Computed values

RbBrF2 (P63/mmc), +2.25% shear strain between [0001] and [1-100]; DD-RSH-CAM; theoretical electronic band gap 8.04 eV
IrPtRh2 (P2/m); DFT-HSE06; mean atomic volume 14.0 Å³ per atom
GaMg3 (Pm-3m); DFT-HSE06; theoretical electronic band gap 0.00 eV
ordered In0.5Al0.5P0.5As0.5 (P3m1), [1-100], [0001] shear strain component = +4.5%; PBE0; theoretical electronic band gap 2.32 eV
CaGeSr (F-43m); PET-OMat-S (machine-learned potential); incompressibility 31 GPa
As2In5N2P (R3m); DFT-PBEsol; lowest zone-centre optic mode frequency (negative when imaginary) 30.87 cm-1
CaCu4Sn (F-43m); DFT-PBEsol; heat of formation -0.23 eV atom⁻¹
ZnZr3 (I4/mmm); DFT-r2SCAN; e-ph resistivity at 300 K (I ∥ ab) 42.18 uOhm cm; e-ph resistivity at 300 K (I ∥ c) 48.77 uOhm cm; λ_e-ph 0.394; electronic MFP λ_e (T = 300 K) 5.142 nm
Sn2GeSiO8 (Cmmm); DFT-r2SCAN; v_t (polycrystal) 4.517 km/s; θ_D^el 688.6 K
wurtzite boron phosphide, biaxially strained by +1.5% in the (11-20) plane; WC; lowest zone-centre optic mode frequency (negative when imaginary) 208.2 cm-1
Si (silicon) (C2/m); EV93; theoretical min. direct gap 0.783 eV [measured: Si (phase not stated): smallest direct gap = 3.4 eV (4.2 K, at Γ point)]
B3N2P (Imm2), biaxially strained by +3.6% in the (100) plane; DFT-PBEsol; unit-cell parameter a 2.748 Å; cell length b 8.699 Å; unit-cell edge length c 4.082 Å; density ρ 3.111 g/cm³; ⟨d_NN⟩ 1.692 Å; shortest P–neighbor distance in the first coordination shell 1.870 Å
Sc3SiTe2 (Immm); DFT-PBEsol; theoretical electronic band gap 0.00 eV
NbPdGa (P-6m2); DFT-PBEsol; average DOS within approximately ±0.2 eV of the Fermi level 0.703 states/eV per atom; average v_F 2.681 10⁵ m/s; G_VRH 70.64 GPa; Hill Young's modulus E_H 187.9 GPa; C11 312.3 GPa; C12 159.2 GPa
ordered W0.75Mo0.25S0.75Se1.25 (P3m1), biaxially strained by -2% in the (0001) plane; r2SCAN+D3(BJ); mean atomic volume 18.9 Å³ per atom
ordered ScZr0.5Ti0.5Au4 (I4/mmm); DFT-HSE06; average DOS within approximately ±0.4 eV of the Fermi level 0.239 states/eV per atom; spin polarization around the Fermi energy 1.63 %; maximum local spin moment 0.985 μ_B
AlCdLa2 (P4/mmm); DFT-HSE06 (remark: without LO-TO splitting); highest phonon wavenumber at q = 0 (without LO–TO splitting) 208 cm-1
SrPbF6 (strontium hexafluoroplumbate) (R-3); DFT-r2SCAN; ε(0) 5.3
CsOsF6 (cesium hexafluoroosmate(V)) (R-3m); DFT-HSE06; density ρ 4.570 g/cm³; ⟨d_NN⟩ 2.046 Å; unit-cell parameter a 8.177 Å; unit-cell edge length c 8.229 Å
WCl6 (tungsten hexachloride) (R-3), at 2 GPa; r2SCAN+D3(BJ); lowest zone-centre optic mode frequency (negative when imaginary) 94.44 cm-1
CaIr2NbTi (I-4m2); DFT-r2SCAN; mean atomic volume 20.0 Å³ per atom
LaTiSiGe2 (I-4m2), on the lattice of LaTiAlGe2; DFT-r2SCAN; (ρλ)_c 12.51 10⁻¹⁶ Ω m²
Cu3Al (I4/mmm); DFT-PBEsol; mean atomic volume 12.0 Å³ per atom
ordered BeMg0.5Cd0.5Se2 (I-4); PET-OMat-S (machine-learned potential); incompressibility 57 GPa
ScAgSeTe (R-3m); DFT-PBEsol; mean atomic volume 23.8 Å³ per atom
WSCl4 (tungsten thiotetrachloride) (P-1); HSE06+D3(BJ); theoretical min. direct gap 2.784 eV
Li2TlSbO4 (I-42m); DFT-PBEsol; theoretical electronic band gap 1.43 eV
B2Cr2In (Cmmm), +1.5% [010] uniaxial strain; DFT-HSE06; theoretical electronic band gap 0.00 eV
C2InKO6 (R-3); DFT-r2SCAN; density ρ 3.448 g/cm³; ⟨d_NN⟩ 1.515 Å; unit-cell parameter a 4.963 Å; unit-cell edge length c 18.56 Å; mean In-site bond distance (CN = 6) 2.156 Å
Hg2MgSe2Te (I-4m2); DFT-HSE06; theoretical electronic band gap 0.65 eV
CaGaZnZr (F-43m); DFT-r2SCAN; electronic MFP λ_e (T = 300 K) 2.231 nm
PtS (platinum(II) sulfide) (P42/m), -4.5% [110] uniaxial strain; DFT-r2SCAN; mean atomic volume 16.9 Å³ per atom [measured: unstrained PtS (P42/mmc): volume = 18.36 Å³/atom (diffraction)]